Calculated properties

Crystal  Space group  Case  Method  Remark  Calculated smallest direct gap [eV]  experiment
corundum-type indium sulfide  -  -  PBE0@PBE  -  2.303  In2S3 (β, I41/amd): smallest direct gap = 2.03 eV (300 K, optical)
CdZnGe4O10  Amm2, no. 38  -  DFT (LDA)  -  1.309  -
WMoS2Se2  P-6m2, no. 187  +0.5% axial strain in the [1-100] direction  rev-vdW-DF2  -  0.619  WMoS2Se2 (alloy, P63/mmc): optical gap = 1.74 eV (nanostructure, UV-Vis absorbance)
WMoSe4  Pmmn, no. 59  -1% axial strain in the [010] direction  GFN1-xTB (tight binding)  -  1.354  unstrained WMoSe4 (alloy, P63/mmc): smallest direct gap = 1.56 eV (optical absorption at room temperature)
Ga2AlBP4  Pm, no. 6  -  HSE06@PBE  -  1.526  -
Al3BSb4  P-43m, no. 215  -1% axial strain in the [001] direction  r2SCAN+rVV10  doubtful: the gap is so narrow that the bands may be crossed or inverted  0.665  -
Ba2YInSe5  Cmc2_1, no. 36  under biaxial strain of +1% in the (001) plane, other dimensions fixed  GLLB-SC  -  2.357  unstrained Ba2YInSe5 (Cmc21): band gap = 2.31 eV (powder, diffuse reflectance)
fergusonite yttrium niobate  C2/c, no. 15  -  HSE06@PBE  -  5.753  band gap = 4.55 eV (monoclinic fergusonite, powder, UV-vis diffuse reflectance)
InAlO3  R3c  -  PBE0@PBE  -  4.534  -
GeSi2N4  Imma, no. 74  -  LAK  -  2.946  -
CuGaI4  I-4, no. 82  under biaxial strain of +2.25% in the (001) plane, other dimensions fixed  DFT-PBE  -  1.534  -
Ge2Sc2S2Te3  Cm, no. 8  at 6 GPa  DFT (r2SCAN)  -  0.437  -
Bi2CoAlO6  R3  -  hybrid DFT (HSE06)  -  3.233  -
WSSe  R3m, no. 160  -  GW (G₀W₀@PBE)  -  2.265  WSSe (alloy, P63/mmc): optical gap = 1.77 eV (1 layer, micro-photoluminescence peak)
MgScAlO4  R3m, no. 160  biaxially strained by +0.5% in the (0001) plane  LDA (VWN)  -  4.124  -
α-lithium aluminate  R-3m, no. 166  biaxially strained by -1.2% in the (0001) plane  hybrid DFT (HSE06)  -  8.674  -